formula	space group	case	theory	remark	result	observed
Fe3Pd13	P4/mmm	(113) surface	r2SCAN	-	surface energy 1.70 J/m2	-
Co1 Mg1 Ni1	Amm2	(101) surface plane	r2SCAN+rVV10	-	surface energy 1.98 J/m2	-
Al1 Co1 Lu1	Amm2	-	r2SCAN	the magnetic order is undecided	net moment 0.00 μB/atom	-
P2 Sr1 Zn2	P-3m1	(10-11) surface plane	r2SCAN	-	surface energy 0.48 J/m2	-
In3 S6 Sc1	R3	-	HSE06, with r2SCAN's spin-orbit correction	-	theoretical band gap in the cell 2.30 eV	-
Cr1 O4 U1	Pbcn	-	r2SCAN+U	-	largest atomic moment 2.39 μB; magnetisation 0.64 T; lead of parallel spins over the best other order 4 meV per magnetic atom	-
Al1 Er1 Mn1	Imma	-	r2SCAN	4f moments left out	net moment 0.00 μB/atom	-
Al2 Ca2 O5	Ima2	-	HSE06	-	theoretical least direct gap 5.31 eV	-
Cu1 Te2 Zn1	I-42d	-	r2SCAN+rVV10	-	net moment 0.00 μB/atom	-
MgSiAsP	I212121	-	r2SCAN	-	volume 22.1 Å³/atom	-
La2CCl	R-3m	-	r2SCAN	-	volume 23.7 Å³/atom	volume 23.54 Å³/atom (diffraction)
Pb1 S2	P-3m1	-	HSE06	-	theoretical band gap 0.88 eV	-
O9 Sr1 V4	P4/n	-	r2SCAN	-	volume 13.3 Å³/atom	volume 13.19 Å³/atom (diffraction)
Na4RuO4	P-1	-	r2SCAN	-	largest atomic moment 0.98 μB; magnetisation 0.00 T; lead of parallel spins over the best other order -3 meV per magnetic atom	-
Cr1 O6 Te1 Y1	P-31c	-	r2SCAN	-	largest atomic moment 2.39 μB; magnetisation 0.00 T; lead of parallel spins over the best other order -8 meV per magnetic atom	-
AgGaTeS	Cc	-	AMSET (on r2SCAN's bands)	-	mobility of electrons in the cell 546.2 cm²/(V s); mobility of holes in the cell 103.1 cm²/(V s)	-
Bi1 O3 Sc1	R3c	-	HSE06	-	theoretical band gap 4.29 eV	-
Mn3 P1	I-4	-	r2SCAN	-	volume 13.1 Å³/atom	volume 12.13 Å³/atom (diffraction)
Ba2 O1 Te1	P4/nmm	-	diffusion Monte Carlo on cohesion (with LDA's fixed nodes, against r2SCAN)	-	correction by diffusion Monte Carlo to the cohesive energy -0.04 eV per atom	-
Heusler Co2HfAl	-	-	r2SCAN	-	energy of formation -0.55 eV/atom	-
Cl6 Mg2 V1	C2/m	-	the RPA on the spins' coupling (on r2SCAN+U's orbitals)	too small to rank the orders	lead of parallel spins by the RPA -1 meV per magnetic atom	-
Fe1 Ti3	Fm-3m	-	the RPA on formation and cohesion (on r2SCAN's orbitals)	from hcp Ti	formation energy by the RPA 0.092 eV per atom	-
Br1 S1 Sc1	Pmmn	-	HSE06	-	theoretical least direct gap 3.19 eV	-
Ba3 P6 Si4	P21/m	-	r2SCAN	-	bulk modulus 55 GPa	-
Al2 Ba3 P4	Pnma	(111) surface plane	r2SCAN	-	surface energy 0.66 J/m2	-
Ga1 Na1 Se2	I4/mcm	(110) surface plane	r2SCAN+rVV10	-	surface energy 0.31 J/m2	-
Hf2Fe3Si	P63/mmc	(10-12) surface	r2SCAN+rVV10	-	surface energy 2.93 J/m2	-
B11 TiAu	-	-	r2SCAN	-	density 12.08 g/cm³; energy above competing phases 6 meV/atom; cohesive energy 4.52 eV/atom; states at Fermi level 0.51 per eV per atom	-
O7 V2 Y2	Fd-3m	-	r2SCAN+rVV10	-	net moment 0.18 μB/atom	-
Ag1 La1 Nb2 O7	I-4m2	-	r2SCAN	-	net moment 0.00 μB/atom	-
Br1 Ca4 F1 N2	Pm	-	r2SCAN	-	volume 19.4 Å³/atom	-
Mg2 S1 Se1	P-4m2	-	the RPA on the volume (on r2SCAN's orbitals)	-	volume by the RPA 24.18 Å³ per atom	-